Computed values

Formula  Symmetry  System  Functional  Remark  Result  observed
Au1 Ga2 In1 Sr1  Imm2  -  r²SCAN  -  size of the Au NMR quadrupolar coupling CQ 155 MHz; max. NQR freq. (Au) 77.5 MHz  -
CaH2P2O7 (calcium dihydrogen pyrophosphate)  C2/c  at 600 K  r²SCAN  -  κL along a 2.4 W/m-K; b-axis lattice thermal conductivity 2.4 W/m-K; lattice thermal conductivity κl in the c direction 1.9 W/m-K  -
Co1 Hf2 Ir1  P4/mmm  -  r2SCAN + SOC  -  magnetocrystalline anisotropy energy per unit volume 3.20 MJ/m³; magnetocrystalline anisotropy (MCA) 1.3 meV per magnetic atom; μ₀H_a 29 T; magnetic hardness parameter κ 7.14; upper limit of the energy product 16 kJ/m³  -
Al5 Fe6 Ge1  P2/m  -  r²SCAN  -  bulk elastic modulus 139 GPa  -
ZnScInS4  Imma  -  r²SCAN  -  polaronic hole mass 0.98 m_e  -
RbNbO3 (rubidium niobate)  P4mm  Mo_Nb, in the growth that favours it most  r2SCAN with HSE06 band edges  further charges may be stable  formation energy at the VBM for charge state +1 -1.80 eV  -
Ac1 Hf1 Ir1 O6  P312  193Ir Mössbauer spectrum  r²SCAN  -  QS(Ir) 3.36 mm/s; Ir-site Vzz 21.7 ×10²¹ V/m²; asymmetry parameter η of the Ir EFG tensor 0.08  -
bixbyite indium sesquioxide  -  P_O  r2SCAN with HSE06 band edges  further charges may be stable  ε(3+/+) − Ev 2.14 eV; Ec − ε(3+/+) 0.46 eV; ε(+/0) − Ev 2.57 eV; Ec − ε(+/0) 0.03 eV  -
Ti2FeRh  P4/mmm  -  r2SCAN + SOC  -  μ_orb of Fe (spins ∥ c) 0.026 μB; mL(Ti) with spins along the a direction -0.011 μB; mL(Fe) with spins along the a direction 0.025 μB; mL(Rh) with spins along the a direction 0.012 μB  -
Hf3 N2 O3  Cmcm  S_N  r2SCAN with HSE06 band edges  -  Ec − ε(+/-) 1.28 eV; Ec − ε(-/2-) 0.52 eV; Ec − ε(2-/3-) 0.24 eV  -
Bi0.2As1.8Te3  R-3m  random alloy  HSE06  -  separation between the VBM and the conduction-band edge close to wave vector (0.13, 0.13, 0) 0.94 eV; energy gap to the conduction band edge at the zone-boundary point k = (0, 0.5, 1) 1.07 eV  -
Cl3 F2 Pu2  C2/m  -  r2SCAN+U  -  energy above the convex hull 42 meV per atom  -
Br5 Mn1 Rb1 Sr1  C2/c  -  r2SCAN + SOC  -  orbital magnetic moment of manganese with spins along [1 0 0.29] 0.014 μB; orbital magnetic moment of manganese with spins along the b axis 0.012 μB  -
Cd1 F6 Hg1 Na2  P21/c  -  r²SCAN  -  size of the Hg NMR quadrupolar coupling CQ 149 MHz; max. NQR freq. (Hg) 82.7 MHz  -
Ag3 N1 O3 Se1  R3c  S_N, in equilibrium with the phases into which the crystal would decompose  r2SCAN with HSE06 band edges  -  formation energy at the VBM for charge state +1 1.10 eV  -
AlNbO4  I41md  at 300 K  r²SCAN  -  κL along a 4.3 W/m-K; b-axis lattice thermal conductivity 4.3 W/m-K; lattice thermal conductivity κl in the c direction 3.2 W/m-K  AlNbO4 (C2/m): thermal conductivity 2 W/(m K) (polycrystal, 90.6% dense, 298 K, laser flash with DSC heat capacity)